Computed values

| compound | space group | case | method | remark | result | experiment |
|---|---|---|---|---|---|---|
| Mo | Im-3m | +3% uniaxial strain along [001], other dimensions held | r2SCAN | - | density of states within about 0.2 eV of the Fermi energy 0.584 states/eV per atom; avg. Fermi velocity v_F 8.006 10⁵ m/s; polarization-averaged intraband plasma energy 8.366 eV; free-carrier plasma energy in the ab plane 8.382 eV; c-axis Drude plasma frequency 8.334 eV; ρ × λ (directional average) 6.472 10⁻¹⁶ Ω m² | Mo (Im-3m): product of resistivity and mean free path = 7.7 10⁻¹⁶ Ω m² (film, 295 K, by Fuchs' model, Fuchs-Sondheimer fit of resistivity against thickness); unstrained Mo (Im-3m): plasma energy = 7.2 eV (295 K, Drude fit), plasma energy = 5.78 eV (from infrared Drude fit, optical), plasma energy = 7.5 eV |
| Al₄Ni₃Pt | Cmmm | - | HSE06 | without LO-TO splitting | highest Γ-point phonon frequency 377 cm^-1 | - |
| MgZr₂ScN | P4/mmm | biaxially strained by +2.4% in the (001) plane, cell otherwise fixed | rSCAN | - | density of states within about 0.2 eV of the Fermi energy 0.479 states/eV per atom; strain-induced change in total energy 19.25 meV/atom; mean in-plane stress σ_∥ (positive = tensile) 6.761 GPa | - |
| AuMgCsSeS | C2/m | - | MACE-MPA-0 (machine-learned potential) | - | G_Hill 6.71 GPa; E_Hill 17.51 GPa; highest Γ-point phonon frequency of the simulation cell 323.9 cm^-1; alloy formation enthalpy from the Cmme parent compounds CsMgAuS₂ and CsMgAuSe₂ -1.712 meV/atom; Poisson's ratio (Voigt–Reuss–Hill average) 0.304; longitudinal acoustic velocity (polycrystalline average) 2.175 km/s | - |
| KAs4O6Br | P6/mmm | - | HSE06 | - | calculated minimum direct band gap 4.537 eV | - |
| Ti₂BN | Cmcm | +2.25% [100]/[010] shear strain | PBEsol | - | softest optical mode frequency at q = 0 (negative if unstable) 176.9 cm^-1 | - |
| ZrHfSiP | R3m | - | PBEsol | - | softest optical mode frequency at q = 0 (negative if unstable) 147.5 cm^-1; phonon-limited basal-plane resistivity at room temperature 73.59 micro-ohm cm; phonon-limited resistivity along the c axis at room temperature 46.32 micro-ohm cm; e-ph coupling constant 0.699; electron MFP at room temperature 2.362 nm | - |
| In4Al3P6Sb | Cm | - | r2SCAN | - | CBM effective mass 0.13 m0 | - |
| KAlO2 | P63/mmc | - | B1WC | - | calculated bandgap 6.10 eV | - |
| CoPt2Pd | P4/mmm | - | LDA | - | magnetic moment per atom 0.68 μ_B/atom | - |
| HfTi5C3 | P31m | - | TPSS | - | calculated bandgap 0.00 eV | - |
| NbV2Mo | F-43m | - | PBEsol | without LO-TO splitting | highest Γ-point phonon frequency 267 cm^-1 | - |
| ZrAuGa | F-43m | - | PBEsol | doubtful | ε_s 25.3 | - |
| TaFeF₆ | Fm3̄m | +2% axial strain along [001] at fixed cross-section | r2SCAN+rVV10 | - | density of states within about 0.2 eV of the Fermi energy 0.630 states/eV per atom; degree of spin polarisation around E_F -100 %; highest spin magnetic moment among all atomic sites 3.416 Bohr magnetons; strain-induced change in total energy -1.919 meV/atom; longitudinal stress in uniaxial tension (+) or compression (−) 2.060 GPa | - |
| Zn4SeS2Te | Cm | +2.4% uniaxial strain along [100] | HSE06 | - | softest optical mode frequency at q = 0 (negative if unstable) 54.53 cm^-1 | - |
| ordered AlP₀.₄Sb₀.₆ | I4̄m2 | - | PBEsol | - | m_h* (harmonic average over directions) 0.225 m0; G_Hill 33.87 GPa; E_Hill 86.43 GPa; single-crystal elastic constant C11 117.4 GPa; single-crystal elastic constant C12 28.22 GPa | - |
| Cs2MoO2S2 | C2/c | -2.4% biaxial strain in the (001) plane | r2SCAN | - | ε_s 5.9 | - |
| Zr₂CO | R3̄m | - | PBEsol | - | Debye temperature Θ_D from the average sound velocity 593.7 K | - |
| BiBa₂K₂Sb | P4̄m2 | - | r2SCAN | without LO-TO splitting | highest Γ-point phonon frequency 128 cm^-1 | - |
| LaTe2 | C2/m | -0.75% uniaxial strain along [100] | PBEsol | - | strain-induced change in total energy 0.075 meV/atom; longitudinal stress in uniaxial tension (+) or compression (−) -0.088 GPa | - |
| V3Cu2 | I4/mmm | - | r2SCAN | - | mean atomic volume 12.5 Å³ per atom | - |
| ordered Cd₀.₅Zn₀.₅S₀.₇₅Se₀.₂₅ | R3m | - | HSE06 | - | CBM effective mass 0.17 m0 | - |
| stibnite Sb2S3 | Pnma | - | HSE12 | - | calculated minimum direct band gap 2.187 eV | smallest direct gap = 1.72 eV (single crystal, direct, optical absorption) |
| AlAuS₂ | C2/c | (001) biaxial strain, ε = -0.75% | GW (G₀W₀@HSE06) | - | calculated bandgap 1.53 eV | - |
| ilmenite-type TiZnO₃ | R3̄ | uniaxial strain ε = +1.5% along [0001] | MS-B86bl | - | strain-induced change in total energy 1.802 meV/atom; longitudinal stress in uniaxial tension (+) or compression (−) 3.331 GPa | - |
| Pt₄Ru₂Sc₃Zr₃ | I4/mmm | - | r2SCAN | - | mean atomic volume 17.7 Å³ per atom | - |
| Lu2O2Se | P-3m1 | - | TM | - | mean atomic volume 16.3 Å³ per atom | - |
| InRbCs₂F₄ | P2/m | - | r2SCAN | - | softest optical mode frequency at q = 0 (negative if unstable) -94.48 cm^-1 | - |
| BiFeLa₃ | R3m | (0001) biaxial strain, ε = -2% | LDA | - | calculated bandgap 0.00 eV | - |
| ordered CdSnS₀.₅Se₁.₅ | Pmm2 | keeping the Pb₂Sn₂SSe₃ lattice | MN15-L | - | calculated minimum direct band gap 0.847 eV | - |
| ordered InTe₀.₅Se₀.₅ | Cm | uniaxial strain ε = +1% along [010] | HSE06+D3 | without LO-TO splitting | highest Γ-point phonon frequency 214 cm^-1 | - |
| BeSrPH | P3m1 | keeping the CaBePH lattice | PBEsol | - | softest optical mode frequency at q = 0 (negative if unstable) 236.3 cm^-1 | - |